DFT results

Ga2RuV5 (P-4m2) by r2SCAN => bulk modulus −V(∂P/∂V) 203 GPa
HfZrGe2As2 (P4mm) by r2SCAN (remark: metallic, and in good metals electrons carry most of the heat) => Wiedemann–Franz electronic thermal conductivity at 300 K 35 W/mK, bulk/shear modulus ratio 1.71, vl 5.05 km/s, shear wave velocity 2.90 km/s, average sound velocity 3.22 km/s, Debye temp. 361 K, amorphous limit of the lattice thermal conductivity 0.86 W/mK
CeAgCs2Br6 (Fm-3m) by HSE06 => computed direct gap Eg^dir 4.68 eV
RuSrO3 (C2/c) by r2SCAN => mean atomic volume 14 A^3/atom [experiment: RuSrO3 (Pnma): volume 12.08 Å³/atom (diffraction)]
EuBi(PO4)2 (I-4m2) by r2SCAN => electron effective mass me* along the c direction 15 m0
Au2La3 (P4/mbm) by r2SCAN => density of states at the Fermi level with spin-orbit coupling 1.05 per eV per atom
BiSrSb2 (P4/mmm) by r²SCAN+rVV10 => mean atomic volume 30 A^3/atom
Ti5WC5 (C2/m) by r2SCAN => electronic DOS at the Fermi energy 0.40 per eV per atom